{"formula": "MgZn3", "sg": "No. 194", "case": "on the lattice of Zn3Al", "xc": "HSE06", "remark": "doubtful: the k-mesh, or the interpolation on it, may be too coarse", "D(E) averaged from about 0.2 eV below to about 0.2 eV above EF [states/eV per atom]": 0.234}
{"formula": "PtCuTi", "sg": "No. 194", "case": "on the lattice of TiIrPt", "xc": "HSE06", "D(E) averaged from about 0.2 eV below to about 0.2 eV above EF [states/eV per atom]": 0.624}
{"formula": "AlTi", "sg": "No. 187", "xc": "SG4", "D(E) averaged from about 0.2 eV below to about 0.2 eV above EF [states/eV per atom]": 1.271, "Fermi-surface average of vF [10⁵ m/s]": 2.928}
{"formula": "ZrZn2Ga", "sg": "P4/mmm", "xc": "TPSS", "D(E) averaged from about 0.2 eV below to about 0.2 eV above EF [states/eV per atom]": 0.316, "Fermi-surface average of vF [10⁵ m/s]": 6.344}
{"formula": "Si3C", "sg": "Imm2", "case": "-4.5% biaxial strain in the (001) plane", "xc": "LDA", "D(E) averaged from about 0.2 eV below to about 0.2 eV above EF [states/eV per atom]": 0.252, "strain energy Es [meV atom⁻¹]": 38.21, "average in-plane stress (σxx + σyy)/2 (tensile > 0) [GPa]": -8.894}
{"formula": "body-centered cubic Nb", "case": "-2% biaxial strain in the (001) plane", "xc": "SG4", "D(E) averaged from about 0.2 eV below to about 0.2 eV above EF [states/eV per atom]": 1.471, "Fermi-surface average of vF [10⁵ m/s]": 5.705, "direction-averaged Drude plasma frequency [eV]": 9.534, "ωp (basal plane) [eV]": 9.641, "ħω_p,c [eV]": 9.317, "directionally averaged resistivity–mean free path product [10⁻¹⁶ Ω m²]": 3.772, "experimental value": "unstrained Nb (Im-3m): plasma energy = 7.21 eV (from infrared Drude fit, optical), plasma energy = 7.91 eV (from infrared Drude fit, optical), product of resistivity and mean free path = 3.7 10⁻¹⁶ Ω m² (the empirical constant of Goodman and Kuhn)"}
{"formula": "GaCo2Y3", "sg": "No. 123", "xc": "r²SCAN+SOC", "D(E) averaged from about 0.2 eV below to about 0.2 eV above EF [states/eV per atom]": 0.503, "largest single-site spin moment (m_max) [Bohr magnetons]": 1.523, "maximum magnitude of the site-projected orbital moment [Bohr magnetons]": 0.055}
{"formula": "TiAl3-type Pt3V", "case": "+1.5% uniaxial strain along [110]", "xc": "optB88-vdW", "D(E) averaged from about 0.2 eV below to about 0.2 eV above EF [states/eV per atom]": 0.957, "Fermi-surface average of vF [10⁵ m/s]": 2.988, "spin polarisation in the vicinity of the Fermi level [%]": 31.44, "largest single-site spin moment (m_max) [Bohr magnetons]": 0.641, "experimental value": "unstrained Pt3V (phase not stated): ordered moment = 1 μB (for V, 1.7 K, atomically ordered)"}
{"formula": "Co3Mo", "sg": "No. 221", "xc": "r²SCAN+SOC", "D(E) averaged from about 0.2 eV below to about 0.2 eV above EF [states/eV per atom]": 0.574, "largest single-site spin moment (m_max) [Bohr magnetons]": 0.525, "maximum magnitude of the site-projected orbital moment [Bohr magnetons]": 0.016}
{"formula": "Cu4PtNb", "sg": "No. 216", "case": "+1.6% biaxial strain in the (110) plane", "xc": "r²SCAN+SOC", "D(E) averaged from about 0.2 eV below to about 0.2 eV above EF [states/eV per atom]": 0.577, "strain energy Es [meV atom⁻¹]": 6.936, "average in-plane stress (σxx + σyy)/2 (tensile > 0) [GPa]": 5.244}
{"formula": "In2RhLi", "sg": "No. 225", "xc": "LDA", "D(E) averaged from about 0.2 eV below to about 0.2 eV above EF [states/eV per atom]": 0.357, "Fermi-surface average of vF [10⁵ m/s]": 9.228}
{"formula": "GaCa4Sb", "sg": "No. 123", "xc": "PBEsol", "D(E) averaged from about 0.2 eV below to about 0.2 eV above EF [states/eV per atom]": 0.424, "Voigt–Reuss–Hill shear modulus [GPa]": 19.31, "E_Hill [GPa]": 48.33, "C11 [GPa]": 54.42, "C12 [GPa]": 27.38, "C13 [GPa]": 15.05}
{"formula": "Ta2V3Fe", "sg": "R-3m", "xc": "HSE12s", "D(E) averaged from about 0.2 eV below to about 0.2 eV above EF [states/eV per atom]": 0.451}
{"formula": "TiHf2Hg", "sg": "No. 123", "xc": "r2SCAN", "remark": "doubtful", "D(E) averaged from about 0.2 eV below to about 0.2 eV above EF [states/eV per atom]": 0.992}
{"formula": "ZnGeAs2", "sg": "No. 160", "xc": "PBEsol", "D(E) averaged from about 0.2 eV below to about 0.2 eV above EF [states/eV per atom]": 0.159, "Fermi-surface average of vF [10⁵ m/s]": 4.841, "energy relative to the I-42d phase [meV atom⁻¹]": 58.59}
{"formula": "AgY", "sg": "No. 63", "xc": "PBEsol", "D(E) averaged from about 0.2 eV below to about 0.2 eV above EF [states/eV per atom]": 0.897, "Fermi-surface average of vF [10⁵ m/s]": 2.944, "direction-averaged Drude plasma frequency [eV]": 3.535, "directionally averaged resistivity–mean free path product [10⁻¹⁶ Ω m²]": 14.52}